DFT results

Formula	Space group	Case	Theory	Result	lab value
LaMnHfO5	Pc	-	r²SCAN+U	theoretical minimum direct band gap 1.44 eV	-
Be3N2	Pmma	-	r²SCAN	theoretical minimum direct band gap 3.35 eV	Be3N2 (Ia-3): band gap 3.8 eV (film, ellipsometry)
CsRb2NaRu2O8	P-3m1	-	HSE	theoretical minimum direct band gap 2.62 eV	-
RbBaNbO4	Pnma	-	HSE	theoretical minimum direct band gap 5.87 eV	-
Sb2TeSe2	R-3m	-	vdW-DF-cx	theoretical minimum direct band gap 0.15 eV	-
α-Ga2O3	R-3c	spin polarization neglected	r²SCAN	theoretical minimum direct band gap 3.81 eV	Ga2O3 (α (corundum), R-3c): smallest direct gap 5.3 eV
Si2S5	Cmcm	-	r²SCAN+rVV10	theoretical minimum direct band gap 1.80 eV	-
Ni2MoO5	P-1	-	r²SCAN+U	theoretical minimum direct band gap 2.38 eV	-
BeO6	I-42d	-	HSE	theoretical minimum direct band gap 3.50 eV	-
InV3O8	C2/c	-	r²SCAN+U	theoretical minimum direct band gap 1.22 eV	-
MnFeSe2	I-42d	-	HSE	theoretical minimum direct band gap 2.97 eV; density ρ 4.50 g/cc; energy relative to competing phases -49 meV atom⁻¹	-
LiYVO4	Cmcm	-	HSE	theoretical minimum direct band gap 2.99 eV	-